Calculated properties

| Compound | Symmetry | Method | Volume [Å³ per atom] | experimental value |
|---|---|---|---|---|
| rock-salt SnTe | Fm-3m | PET-MAD-S 1.6 (machine-learned potential) | 32.6 | volume 31.45 Å³/atom (diffraction) |
| InTe | R3m | RPBE+D3 | 36.6 | InTe (Fm-3m): volume 29.22 Å³/atom (diffraction) |
| TmNaO2 | I4_1/amd | SevenNet-0 (machine-learned potential) | 13.3 | - |
| Ti2Mo2CN | Imm2 | SevenNet-0 (machine-learned potential) | 12.7 | - |
| ordered W0.5Mo0.5Si2 | C2/m | PBE | 13.6 | - |
| O3-CoLiO2 | - | MACE-MPA-0 (machine-learned potential) | 8.5 | volume 8.04 Å³/atom (298 K, diffraction) |
| NiPtGeSi | P2_1/m | PBEsol | 14.1 | - |
| ZnMgGe2O6 | Cm | PBEsol | 10.8 | - |